Calculations on Hf2C in Fd-3m with DFT (r2SCAN) yield a net magnetic moment μ of 0.0 μ_B/atom.
Calculations on PdSn3O8 in R-3m with r²SCAN+U+rVV10 yield a net magnetic moment μ of 0.0 μ_B/atom.
Calculations on CrNiP in Pnma with DFT (r2SCAN) yield a net magnetic moment μ of 1.0 μ_B/atom. Measurements on it find a saturation moment per atom of 0.272 μB (polycrystal, 4.2 K, SQUID magnetometry).
Calculations on Sr8HfZr7O24 in P-1 with r²SCAN0 yield a net magnetic moment μ of 0.0 μ_B/atom.
Calculations on HfSeS in P3m1 with r²SCAN+D4 yield a net magnetic moment μ of 0.0 μ_B/atom.
With DFT (r2SCAN), we obtain for K2C2O4 in Pbam a net magnetic moment μ of 0.0 μ_B/atom.
Calculations on CuGa3As2Te2 in Fmm2 with HSE06+D3 yield a net magnetic moment μ of 0.0 μ_B/atom.
With r²SCAN+U+rVV10, we obtain for Ca2NiTeO6 in P2_1/c a net magnetic moment μ of 0.0 μ_B/atom.
Calculations on SrAg4Ga8 in I4/mmm with DFT (r2SCAN) yield a net magnetic moment μ of 0.0 μ_B/atom.
Calculations on SbTeS2 in P1 with vdW-DF-cx yield a net magnetic moment μ of 0.0 μ_B/atom.
Calculations on SrCaSmBiO6 in P-1 with r²SCAN+rVV10 (remark: 4f moments left out) yield a net magnetic moment μ of 0.0 μ_B/atom.
Calculations on YIr4B4 in P4_2/nmc with DFT (r2SCAN) yield a net magnetic moment μ of 0.0 μ_B/atom.
With DFT (r2SCAN), we obtain for Hf7N8 in P-1 a net magnetic moment μ of 0.0 μ_B/atom.
With hybrid DFT (HSE06), we obtain for ferroelectric LiNbO3 in R3c a net magnetic moment μ of 0.0 μ_B/atom.
With DFT (r2SCAN), we obtain for Ba3Pt4Bi4 in Immm a net magnetic moment μ of 0.0 μ_B/atom.
Calculations on Pt11PS24 in R-3 with rev-vdW-DF2 yield a net magnetic moment μ of 0.0 μ_B/atom.